## MoV2TaO6 (P1, #1)
HSE06 results
remark: doubtful
calculated largest energy gap near the Fermi level: 1.795 eV
calculated energy gap between occupied and unoccupied states: 1.795 eV
largest single-site spin moment (m_max): 2.472 Bohr magnetons

## HgCu2SiS4 (Pmn21, #31), Te-on-Hg substitution (TeHg), 1 out of 4
HISS results
calculated largest energy gap near the Fermi level: 1.192 eV
calculated energy gap between occupied and unoccupied states: 1.192 eV
net spin magnetic moment per cell: 2 Bohr magnetons
largest single-site spin moment (m_max): 0.629 Bohr magnetons

## MgCa2BaSe4 (Cmcm, #63), Te-on-Se substitution (TeSe) (next to 4 Ca), 1 out of 16
r2SCAN+D4 results
calculated largest energy gap near the Fermi level: 2.269 eV
calculated energy gap between occupied and unoccupied states: 2.269 eV

## Cd15Mg6Sb2Te19 (Cm, #8), near configuration
r2SCAN+D3(BJ) results
remark: doubtful
calculated largest energy gap near the Fermi level: 0.945 eV

## Sn3Ge3Se5Te (P1, #1), neutral Sn-on-Ge antisite (SnGe) (next to 6 Se), 36-atom supercell
r2SCAN results
calculated largest energy gap near the Fermi level: 0.274 eV
calculated energy gap between occupied and unoccupied states: 0.274 eV

## Mg2SiO4 (P-3m1, #164), Cu-on-Si substitution (CuSi), 1 out of 6
r2SCAN0 results
calculated largest energy gap near the Fermi level: 4.080 eV
calculated energy gap between occupied and unoccupied states: 3.349 eV
net spin magnetic moment per cell: 3 Bohr magnetons
largest single-site spin moment (m_max): 1.038 Bohr magnetons
experimental value: undoped Mg2SiO4 (Pnma): optical gap 8.4 eV (optical absorption and reflectivity)

## ScVP2O8 (C2/m), neutral V interstitial, 36-atom cell
PBEsol0 results
calculated largest energy gap near the Fermi level: 1.986 eV
calculated energy gap between occupied and unoccupied states: 0.826 eV
net spin magnetic moment per cell: 11 Bohr magnetons
largest single-site spin moment (m_max): 2.331 Bohr magnetons

## Cd3MgSeTe3 (P3m1, #156), neutral interstitial F atom (F_{i}), 32-atom supercell
LDA results
calculated largest energy gap near the Fermi level: 0.483 eV
calculated energy gap between occupied and unoccupied states: 0.000 eV

## NbTlNa2O4 (I-42m, #121)
HSE06 results
calculated largest energy gap near the Fermi level: 4.586 eV
calculated energy gap between occupied and unoccupied states: 4.586 eV

## LaBiO3 (R-3), neutral Bi vacancy, 30-atom cell
HSE12 results
remark: doubtful
calculated largest energy gap near the Fermi level: 1.804 eV

## CuSiO3 (Pmma, #51), Mg-on-Si substitution (MgSi), 25% Mg substitution
mBJ results
remark: not the ground state
calculated largest energy gap near the Fermi level: 2.490 eV
calculated energy gap between occupied and unoccupied states: 0.568 eV
experimental value: undoped CuSiO3 (dehydrated dioptase, R-3): band gap 3.52 eV (powder, 300 K, UV-VIS reflectance)

## MnCs2Cl4 (C2/m, #12), Sb-on-Mn substitution (SbMn), 1 out of 4
optB88-vdW results
calculated largest energy gap near the Fermi level: 0.766 eV
calculated energy gap between occupied and unoccupied states: 0.000 eV

## Cs4SSe (R-3m, #166)
PBEsol results
calculated largest energy gap near the Fermi level: 1.930 eV
calculated energy gap between occupied and unoccupied states: 1.930 eV

## Al2CS (P-4m2)
HSE06 results
calculated largest energy gap near the Fermi level: 1.192 eV
calculated energy gap between occupied and unoccupied states: 1.192 eV

## Sn2Na3F6Cl (R-3c, #167), Pb-on-Sn substitution (PbSn), 1 out of 4
HSE06 results
calculated largest energy gap near the Fermi level: 3.956 eV
calculated energy gap between occupied and unoccupied states: 3.956 eV
experimental value: undoped Sn2Na3F6Cl (R-3c): optical gap 3.88 eV (UV-vis-NIR diffuse reflectance edge)

## SnPb3S4 (P21/m, #11), Sb-on-Pb substitution (SbPb) (site 2 of 3), 1 out of 12
HSE06 results
calculated largest energy gap near the Fermi level: 0.757 eV
calculated energy gap between occupied and unoccupied states: 0.000 eV

## VIn2ZnO6 (P1, #1)
HSE06 results
calculated largest energy gap near the Fermi level: 2.898 eV
calculated energy gap between occupied and unoccupied states: 2.898 eV
largest single-site spin moment (m_max): 0.812 Bohr magnetons

## cubic Hf3N4 (I-43d, #220)
DD-RSH-CAM results
calculated largest energy gap near the Fermi level: 1.874 eV
calculated energy gap between occupied and unoccupied states: 1.874 eV
experimental value: band gap 2.05 eV (soft X-ray absorption and emission spectroscopy)

## SnGe2SiSe8 (P-4, #81), neutral Sn-on-Si antisite (SnSi), 48-atom supercell
HSE06 results
calculated largest energy gap near the Fermi level: 2.625 eV
calculated energy gap between occupied and unoccupied states: 2.625 eV

## ZrSnK2Se4 (P2/m, #10), neutral vacant Se site (VSe) (next to 3 K, 1 Sn and 2 Zr), 32-atom supercell
HSE06 results
remark: doubtful: a hybrid seldom loses a moment, so this one has probably kept a false state from its start
calculated largest energy gap near the Fermi level: 0.661 eV
calculated energy gap between occupied and unoccupied states: 0.661 eV
net spin magnetic moment per cell: 0.000 Bohr magnetons
largest single-site spin moment (m_max): 0.238 Bohr magnetons

## CrSrLiF6 (P312, #149)
rev-vdW-DF2 results
calculated largest energy gap near the Fermi level: 2.394 eV
calculated energy gap between occupied and unoccupied states: 2.394 eV

## Hf5SSe9 (P3m1), neutral Se-on-S antisite, 60-atom cell
HSE06+D3(BJ) results
calculated largest energy gap near the Fermi level: 1.126 eV
calculated energy gap between occupied and unoccupied states: 1.126 eV

## YInGeS4 (P21)
TASK results
calculated largest energy gap near the Fermi level: 2.521 eV
calculated energy gap between occupied and unoccupied states: 2.521 eV

## ZnCd4Te5 (Cm, #8), neutral vacant Te site (VTe) (site 1 of 5), 30-atom supercell
GW (G0W0@r2SCAN) results
calculated largest energy gap near the Fermi level: 2.019 eV
calculated energy gap between occupied and unoccupied states: 2.019 eV
experimental value: Cd0.8Zn0.2Te (alloy, F-43m): optical gap 1.57 eV (300 K, transmission cut-on energy, optical transmission)